First-principles data

Q: What does r2SCAN meta-GGA give for Cs2GeF6 (Fm-3m, cubic)?
A: The volume is 20.1 Å³/atom.
As measured, it has a volume of 20.18 Å³/atom (diffraction).

Q: What does r2SCAN meta-GGA give for LuYF6 (P21/m)?
A: The net moment is 0.00 μB/atom.

Task: estimate the r2SCAN with spin-orbit coupling result for half-Heusler RhTiSb.
Answer: split-off energy of the valence edge in r2SCAN 0.135 eV, spin splitting at the valence edge in r2SCAN 0.000 meV, spin splitting at the conduction edge in r2SCAN 0.000 meV, Rashba coefficient of the conduction edge in r2SCAN 0.01 eV Å and valley splitting of the valence edge in r2SCAN 0.000 meV

Q: What does r2SCAN+U give for VLi2IO7 (P-1, triclinic)?
A: The density is 3.86 g/cm³.